When LaPd2Si3 (P6/mmm) is calculated with PET-OMat-S (machine-learned potential), the volume per atom is 18 Å3/atom.

We ran PET-OMat-S (machine-learned potential) on Re3B (Cmcm) (-0.8% uniaxial strain along [100]) and found that its volume per atom is 13 Å3/atom. When unstrained Re3B (Cmcm) is measured, the volume is 12.21 Å³/atom (diffraction).